First-principles data

| compound | space group | system | theory | result | experiment |
|---|---|---|---|---|---|
| wurtzite HgTe | - | wurtzite starting geometry | DFT (PBEsol) | unit cell dimension a 4.602 Å; c-axis length 7.552 Å; ρ 7.867 g/cm³; average distance from each atom to its closest neighbor 2.821 Å; minimum distance from Hg to any other atom 2.821 Å | HgTe (F-43m): density = 8.08 g/cm³ (single crystal, 298 K) |
| Ge2Sn2S3Se | Pm | pressurized to 2 GPa | DFT (PBEsol) | unit cell dimension a 6.735 Å; unit-cell parameter b 3.901 Å; c-axis length 6.899 Å; ρ 5.414 g/cm³; average distance from each atom to its closest neighbor 2.647 Å; shortest S–X distance (X in the first shell) 2.527 Å | - |
| WTiCN | P-3m1 | under biaxial strain of +0.75% in the (0001) plane | DFT (PBEsol) | unit cell dimension a 2.934 Å; c-axis length 10.96 Å; ρ 10.48 g/cm³; average distance from each atom to its closest neighbor 2.158 Å; shortest W–X distance (X in the first shell) 2.159 Å; maximum distance from W to its first-shell neighbors 2.224 Å | - |
| CrF3 | R-3c | - | DFT (PBEsol) | unit cell dimension a 4.934 Å; c-axis length 13.20 Å; ρ 3.901 g/cm³; average distance from each atom to its closest neighbor 1.906 Å; shortest F–X distance (X in the first shell) 1.906 Å; maximum distance from F to its first-shell neighbors 1.906 Å | a = 4.989, c = 13.219 Å (VF3 type), density = 3.8 g/cm³ (288 to 298 K) |
| ZnMnSeS | P3m1 | - | DFT (PBE) | unit cell dimension a 4.010 Å; c-axis length 26.36 Å; ρ 4.186 g/cm³; average distance from each atom to its closest neighbor 2.438 Å; shortest Zn–X distance (X in the first shell) 2.363 Å; maximum distance from Zn to its first-shell neighbors 2.480 Å | - |
| Bi2Se3 | Pnma | under biaxial strain of -0.8% in the (010) plane | PBE+D3(BJ) | unit cell dimension a 11.56 Å; unit-cell parameter b 4.144 Å; c-axis length 11.34 Å; ρ 8.007 g/cm³; average distance from each atom to its closest neighbor 2.815 Å; shortest Se–X distance (X in the first shell) 2.764 Å | Bi2Se3 (Pnma): a = 11.83, b = 4.09, c = 11.62 Å (diffraction, on the paper's own axes); unstrained Bi2Se3 (tetradymite, R-3m): density = 7.51 g/cm³ |
| RbHgF3 | Pm-3m | - | DFT (PBE) | unit cell dimension a 4.626 Å; ρ 5.755 g/cm³; average distance from each atom to its closest neighbor 2.504 Å; shortest F–X distance (X in the first shell) 2.313 Å; maximum distance from F to its first-shell neighbors 2.313 Å | a = 4.47 Å |
| ZrTa8AlC6 | P-6m2 | under biaxial strain of +1.6% in the (0001) plane | DFT (PBEsol) | unit cell dimension a 3.162 Å; c-axis length 24.59 Å; ρ 12.77 g/cm³; average distance from each atom to its closest neighbor 2.299 Å; shortest Al–X distance (X in the first shell) 2.859 Å; maximum distance from Al to its first-shell neighbors 3.162 Å | - |
| LiSnVF6 | P312 | - | PBE+U | unit cell dimension a 5.316 Å; c-axis length 5.212 Å | - |
| ordered Sr0.75Ca0.25Se | Cmmm | under biaxial strain of -0.8% in the (001) plane | DFT (PBE) | unit cell dimension a 8.726 Å; unit-cell parameter b 12.34 Å; c-axis length 4.421 Å; ρ 4.317 g/cm³; average distance from each atom to its closest neighbor 3.063 Å; shortest Se–X distance (X in the first shell) 3.028 Å | - |
| SrTiO3 | P4mm | - | DFT (PBEsol) | unit cell dimension a 3.890 Å; c-axis length 3.903 Å; ρ 5.159 g/cm³; average distance from each atom to its closest neighbor 2.076 Å | SrTiO3 (Pm-3m): density = 5.123 g/cm³ (298 K) |
| LaSO | Cmce | +0.75% [100] uniaxial strain | DFT (PBEsol) | unit cell dimension a 13.26 Å; unit-cell parameter b 5.858 Å; c-axis length 5.854 Å; ρ 5.463 g/cm³; average distance from each atom to its closest neighbor 2.284 Å; shortest La–X distance (X in the first shell) 2.371 Å | LaSO (Cmce): a = 13.215, b = 5.943, c = 5.938 Å (diffraction, on the paper's own axes) |